Simulation summary

With PBEsol, we obtain for Mg₂MnSe₃ (space group C2/m, No. 12) a heat of formation of -0.93 eV per atom.

Calculations on w-BN (space group P6₃mc, No. 186) (-1% uniaxial strain along [11-20]) with PBE yield a calculated lowest direct band-gap energy E_dir of 8.285 eV. When BN (hexagonal (layered), P63/mmc) is measured, the smallest direct gap is 6.42 eV (film, 300 K, photocurrent excitation spectroscopy).